First-principles data

KLaTi2O6 [P4/mmm] by PBE0 (remark: doubtful: the cells may differ in a second way, such as a distortion that only some of them made, so their differences needn't come from the stated change) → calculated electronic band gap 3.90 eV
demicheleite-(Br) (BiSBr) [Pnma], -2.4% uniaxial strain along [001] by PBE+D4 → calculated electronic band gap 1.78 eV; vs observed: unstrained BiSBr (Pnma): band gap 1.95 eV (experimental value quoted from Springer Materials)